Co3Ge (space group Immm, No. 71); r2SCAN; bulk modulus: 187 GPa
SrMnN2 (space group I-42d, No. 122); r2SCAN; bulk modulus: 114 GPa
Mn4Al2B4PoO12 (space group I-42m, No. 121); r2SCAN+U; bulk modulus: 143 GPa
Ta2N (space group P-31m, No. 162); r2SCAN; bulk modulus: 302 GPa [experiment: Ta2N (phase not stated): bulk modulus 360 GPa]
MnFeCo (space group I4mm, No. 107); r2SCAN; bulk modulus: 143 GPa
Zr3Ti2Fe2Pd4Sn5 (space group P4_2/nmc, No. 137); r2SCAN; bulk modulus: 125 GPa
LiCa4AuSi2 (space group I4/mcm, No. 140); r2SCAN; bulk modulus: 47 GPa
Fe3CoAl4 (space group P1, No. 1); r2SCAN; bulk modulus: 134 GPa
TiFe4ZnSi2 (space group P4/mmm); r2SCAN; bulk modulus: 153 GPa
Zr4NiSi4 (space group C2/m, No. 12); r2SCAN; bulk modulus: 157 GPa
LiMg6CrV6O14 (space group R-3, No. 148); r2SCAN+U; bulk modulus: 169 GPa
VSn2 (space group Fddd, No. 70); PBEsol; bulk modulus: 108 GPa
TiGe2O6 (space group P4_2/mnm, No. 136); r2SCAN+U; bulk modulus: 245 GPa
layered LiCrO2 (space group R-3m); r2SCAN+U; bulk modulus: 139 GPa [experiment: bulk modulus 161 GPa (powder, 300 K, synchrotron X-ray diffraction in a diamond anvil cell with neon)]
Ba3RuNb4O15 (space group P4/mbm); r2SCAN; bulk modulus: 171 GPa
Mg2AlNbO6 (space group R3, No. 146); r2SCAN; bulk modulus: 194 GPa